Ta3VW4 [P4/mmm] was studied in r²SCAN, where its volume per atom equals 16.2 Å3/atom. Experimentally, VCo3 (P6/mmm) has a volume of 11.21 Å³/atom (diffraction). L12 VCo3 was studied in r²SCAN, where its volume per atom equals 10.5 Å3/atom.